Calculated properties

When Y2TaNbN4O2 (C2, No. 5) is calculated with r²SCAN, the shear modulus (Hill average) is 86.94 GPa, the Young's modulus (Hill average) is 228.3 GPa, the highest zone-centre vibration of the computed cell is 915.3 cm⁻¹, the energy of mixing from YTaN2O and YNbN2O in the Ima2 structure is 1.574 meV/atom, the Poisson's ratio (Hill average) is 0.313 and the longitudinal speed of sound in a polycrystal is 6.669 km/s.

We ran r²SCAN on Li2SiSe3 (Cmc21, No. 36) and found that its shear modulus (Hill average) is 14.63 GPa, its Young's modulus (Hill average) is 38.16 GPa, its highest zone-centre vibration of the computed cell is 475.6 cm⁻¹, its Poisson's ratio (Hill average) is 0.304, its longitudinal speed of sound in a polycrystal is 3.950 km/s and its transverse speed of sound in a polycrystal is 2.095 km/s.

When V3Mo5 (P4/mmm, No. 123) is calculated with PET-MAD-S 1.6 (machine-learned potential), the shear modulus (Hill average) is 81.52 GPa, the Young's modulus (Hill average) is 213.1 GPa, the elastic constant C11 is 334.6 GPa, the elastic constant C12 is 104.8 GPa, the elastic constant C13 is 113.2 GPa and the elastic constant C33 is 324.3 GPa.

We ran MACE-MPA-0 (machine-learned potential) on V2Ni3 (Cmcm, No. 63) and found that its shear modulus (Hill average) is 70.11 GPa, its Young's modulus (Hill average) is 186.2 GPa, its Poisson's ratio (Hill average) is 0.328, its longitudinal speed of sound in a polycrystal is 5.902 km/s, its transverse speed of sound in a polycrystal is 2.989 km/s and its elastic Debye temperature is 438.6 K.

When LiCdInSe3 (P1, No. 1) is calculated with GGA-PBEsol, the shear modulus (Hill average) is 13.54 GPa, the Young's modulus (Hill average) is 36.23 GPa, the Poisson's ratio (Hill average) is 0.337, the longitudinal speed of sound in a polycrystal is 3.349 km/s, the transverse speed of sound in a polycrystal is 1.659 km/s and the elastic Debye temperature is 185.9 K.

We ran PET-OMAD-S (machine-learned potential) on Ba6Sr8Ca (R-3, No. 148) and found that its shear modulus (Hill average) is 4.60 GPa, its Young's modulus (Hill average) is 11.93 GPa, its elastic constant C11 is 18.28 GPa, its elastic constant C12 is 5.28 GPa, its elastic constant C13 is 5.63 GPa and its elastic constant C33 is 18.68 GPa.

When ordered NbW0.2Mo0.8 (P4/mmm, No. 123) is calculated with GGA-PBEsol, the shear modulus (Hill average) is 86.90 GPa, the Young's modulus (Hill average) is 232.2 GPa, the elastic constant C11 is 402.1 GPa, the elastic constant C12 is 156.6 GPa, the elastic constant C13 is 148.2 GPa and the elastic constant C33 is 409.6 GPa.

When InGa3AsSb3 (Cm, No. 8) is calculated with PET-MAD-S 1.6 (machine-learned potential), the shear modulus (Hill average) is 24.94 GPa, the Young's modulus (Hill average) is 63.13 GPa, the Poisson's ratio (Hill average) is 0.265, the longitudinal speed of sound in a polycrystal is 3.406 km/s, the transverse speed of sound in a polycrystal is 1.925 km/s and the elastic Debye temperature is 222.3 K.

We ran SevenNet-l3i5 (machine-learned potential) on MnCu3O4 (Fmmm) and found that its shear modulus (Hill average) is 21.78 GPa, its Young's modulus (Hill average) is 61.85 GPa, its highest zone-centre vibration of the computed cell is 469.0 cm⁻¹, its energy of mixing from CuO and MnO in the P42/mmc structure is -33.17 meV/atom, its Poisson's ratio (Hill average) is 0.420 and its longitudinal speed of sound in a polycrystal is 5.339 km/s.

We ran PET-MAD-S 1.6 (machine-learned potential) on SrLaIn (P63/mmc, No. 194) and found that its shear modulus (Hill average) is 24.89 GPa, its Young's modulus (Hill average) is 60.23 GPa, its elastic constant C11 is 74.61 GPa, its elastic constant C12 is 27.48 GPa, its elastic constant C13 is 14.65 GPa and its elastic constant C33 is 55.50 GPa.

When Pt5Zn4Ga (P4/mmm) is calculated with PET-MAD-S 1.6 (machine-learned potential), the shear modulus (Hill average) is 57.61 GPa, the Young's modulus (Hill average) is 155.9 GPa, the elastic constant C11 is 277.2 GPa, the elastic constant C12 is 113.0 GPa, the elastic constant C13 is 156.8 GPa and the elastic constant C33 is 195.1 GPa.

When cubic SrTiO3 is calculated with MACE-MPA-0+D3(BJ) (machine-learned potential), the shear modulus (Hill average) is 113.3 GPa, the Young's modulus (Hill average) is 281.0 GPa, the elastic constant C11 is 332.6 GPa, the elastic constant C12 is 103.6 GPa, the elastic constant C44 is 112.6 GPa and the Poisson's ratio (Hill average) is 0.240. Measurements on it find a shear modulus of 112.8 GPa (pulse-echo ultrasonics at ambient conditions), a Young's modulus of 285 GPa, a C11 of 316 GPa (cubic perovskite), a C12 of 100.64 GPa (cubic, single crystal, 298 K), a C44 of 127 GPa (cubic) and a Poisson's ratio of 0.232 (bulk).

We ran PET-OMat-S (machine-learned potential) on Co2NiGa3 (P4/mmm, No. 123) and found that its shear modulus (Hill average) is 54.34 GPa, its Young's modulus (Hill average) is 146.8 GPa, its elastic constant C11 is 222.2 GPa, its elastic constant C12 is 117.0 GPa, its elastic constant C13 is 153.6 GPa and its elastic constant C33 is 179.2 GPa.

When NbAu4 (I4/m) is calculated with SevenNet-l3i5 (machine-learned potential), the shear modulus (Hill average) is 15.26 GPa, the Young's modulus (Hill average) is 44.27 GPa, the elastic constant C11 is 177.8 GPa, the elastic constant C12 is 132.7 GPa, the elastic constant C13 is 137.6 GPa and the elastic constant C33 is 173.4 GPa.

We ran MACE-MPA-0 (machine-learned potential) on MnNi3Te2Se2 (Cmm2, No. 35) and found that its shear modulus (Hill average) is 19.40 GPa, its Young's modulus (Hill average) is 50.71 GPa, its highest zone-centre vibration of the computed cell is 281.6 cm⁻¹, its energy of mixing from MnNi3Se4 and MnNi3Te4 in the P-43m structure is 2.623 meV/atom, its Poisson's ratio (Hill average) is 0.307 and its longitudinal speed of sound in a polycrystal is 3.313 km/s.

We ran SevenNet-l3i5 (machine-learned potential) on K2PdF3Br (Amm2, No. 38) and found that its shear modulus (Hill average) is 7.86 GPa, its Young's modulus (Hill average) is 20.38 GPa, its Poisson's ratio (Hill average) is 0.296, its longitudinal speed of sound in a polycrystal is 2.766 km/s, its transverse speed of sound in a polycrystal is 1.490 km/s and its elastic Debye temperature is 178.0 K.

When Hg8N4ICl3 (P-3m1, No. 164) is calculated with PET-OMat-S (machine-learned potential), the shear modulus (Hill average) is 13.00 GPa, the Young's modulus (Hill average) is 35.63 GPa, the highest zone-centre vibration of the computed cell is 664.8 cm⁻¹, the Poisson's ratio (Hill average) is 0.370, the longitudinal speed of sound in a polycrystal is 3.025 km/s and the transverse speed of sound in a polycrystal is 1.372 km/s.

When Zr2TiRh3 (Immm, No. 71) is calculated with PET-OMat-S (machine-learned potential), the shear modulus (Hill average) is 43.22 GPa, the Young's modulus (Hill average) is 119.2 GPa, the Poisson's ratio (Hill average) is 0.380, the longitudinal speed of sound in a polycrystal is 5.080 km/s, the transverse speed of sound in a polycrystal is 2.238 km/s and the elastic Debye temperature is 290.9 K.

When Zn2GeTe4 (I-42m, No. 121) is calculated with PET-OMAD-S (machine-learned potential), the shear modulus (Hill average) is 18.24 GPa, the Young's modulus (Hill average) is 45.49 GPa, the elastic constant C11 is 44.42 GPa, the elastic constant C12 is 15.88 GPa, the elastic constant C13 is 25.74 GPa and the elastic constant C33 is 50.87 GPa.

We ran PET-OMAD-S (machine-learned potential) on HfTiZr6Pd4 (I4mm, No. 107) and found that its shear modulus (Hill average) is 34.16 GPa, its Young's modulus (Hill average) is 93.93 GPa, its highest zone-centre vibration of the computed cell is 228.7 cm⁻¹, its energy of mixing from HfZr3Pd2 and TiZr3Pd2 in the P4mm structure is 5.132 meV/atom, its Poisson's ratio (Hill average) is 0.375 and its longitudinal speed of sound in a polycrystal is 4.407 km/s.

When Hf5TiNbN7 (R3m, No. 160) is calculated with PET-MAD-S 1.6 (machine-learned potential), the shear modulus (Hill average) is 126.2 GPa, the Young's modulus (Hill average) is 320.1 GPa, the elastic constant C11 is 385.9 GPa, the elastic constant C12 is 125.7 GPa, the elastic constant C13 is 175.2 GPa and the elastic constant C33 is 350.9 GPa.

When YCuSTe (P21/c, No. 14) is calculated with r²SCAN, the shear modulus (Hill average) is 29.01 GPa, the Young's modulus (Hill average) is 75.92 GPa, the Poisson's ratio (Hill average) is 0.309, the longitudinal speed of sound in a polycrystal is 4.193 km/s, the transverse speed of sound in a polycrystal is 2.206 km/s and the elastic Debye temperature is 263.2 K.

When Ti7Fe6 (R-3m, No. 166) is calculated with SevenNet-0 (machine-learned potential), the shear modulus (Hill average) is 32.52 GPa, the Young's modulus (Hill average) is 89.54 GPa, the elastic constant C11 is 164.9 GPa, the elastic constant C12 is 76.28 GPa, the elastic constant C13 is 102.7 GPa and the elastic constant C33 is 221.5 GPa.

When Ni6Mn5Fe (C2/m, No. 12) is calculated with MEAM (force field), the shear modulus (Hill average) is 59.58 GPa, the Young's modulus (Hill average) is 159.3 GPa, the highest zone-centre vibration of the computed cell is 274.9 cm⁻¹, the energy of mixing from NiFe and NiMn in the P2/m structure is -2.980 meV/atom, the Poisson's ratio (Hill average) is 0.337 and the longitudinal speed of sound in a polycrystal is 5.463 km/s.

We ran HSE on RbTlIn2I2Cl2 (P2/m, No. 10) and found that its shear modulus (Hill average) is 5.64 GPa, its Young's modulus (Hill average) is 14.94 GPa, its highest zone-centre vibration of the computed cell is 96.74 cm⁻¹, its Poisson's ratio (Hill average) is 0.325, its longitudinal speed of sound in a polycrystal is 2.269 km/s and its transverse speed of sound in a polycrystal is 1.156 km/s.

When FrHO (Cmc21, No. 36) is calculated with PET-MAD-S 1.6 (machine-learned potential) (remark: doubtful: it relaxed to a cell whose proportions differ from the given one's by over 8%), the shear modulus (Hill average) is 15.35 GPa, the Young's modulus (Hill average) is 36.99 GPa, the Poisson's ratio (Hill average) is 0.205, the longitudinal speed of sound in a polycrystal is 2.475 km/s, the transverse speed of sound in a polycrystal is 1.507 km/s and the elastic Debye temperature is 183.6 K.

We ran GFN1-xTB (tight binding) on ordered Ge0.375Sn0.375Si0.25 (Cm, No. 8) and found that its shear modulus (Hill average) is 25.21 GPa, its Young's modulus (Hill average) is 67.52 GPa, its highest zone-centre vibration of the computed cell is 429.8 cm⁻¹, its energy of mixing from Ge3Si5 and Ge3Sn5 in the I-42m structure is -3.007 meV/atom, its Poisson's ratio (Hill average) is 0.340 and its Vickers hardness (empirical estimate) is 3.806 GPa.

We ran MACE-MPA-0 (machine-learned potential) on IrRh2Ni5 (I4/mmm, No. 139) and found that its shear modulus (Hill average) is 106.7 GPa, its Young's modulus (Hill average) is 277.9 GPa, its elastic constant C11 is 380.5 GPa, its elastic constant C12 is 132.3 GPa, its elastic constant C13 is 193.2 GPa and its elastic constant C33 is 319.6 GPa.

We ran EAM (force field) on Fe4Pt3Ni (P4/mmm, No. 123) and found that its shear modulus (Hill average) is 50.07 GPa, its Young's modulus (Hill average) is 138.0 GPa, its elastic constant C11 is 284.5 GPa, its elastic constant C12 is 135.4 GPa, its elastic constant C13 is 179.4 GPa and its elastic constant C33 is 184.0 GPa.

When CoNi2Cu2 (P-3m1, No. 164) is calculated with EAM (force field), the shear modulus (Hill average) is 65.04 GPa, the Young's modulus (Hill average) is 170.1 GPa, the elastic constant C11 is 258.4 GPa, the elastic constant C12 is 116.8 GPa, the elastic constant C13 is 75.47 GPa and the elastic constant C33 is 276.6 GPa.

When In5AlAs4P2 (P1, No. 1) is calculated with PET-OMAD-S (machine-learned potential), the shear modulus (Hill average) is 27.47 GPa, the Young's modulus (Hill average) is 71.26 GPa, the highest zone-centre vibration of the computed cell is 383.1 cm⁻¹, the energy of mixing from In5AlAs6 and In5AlP6 in the R3 structure is 2.666 meV/atom, the Poisson's ratio (Hill average) is 0.297 and the Vickers hardness (empirical estimate) is 4.148 GPa.

We ran EAM (force field) on TaMo2 (P4/mmm, No. 123) and found that its shear modulus (Hill average) is 99.70 GPa, its Young's modulus (Hill average) is 262.0 GPa, its elastic constant C11 is 356.6 GPa, its elastic constant C12 is 171.9 GPa, its elastic constant C13 is 172.2 GPa and its elastic constant C33 is 364.9 GPa.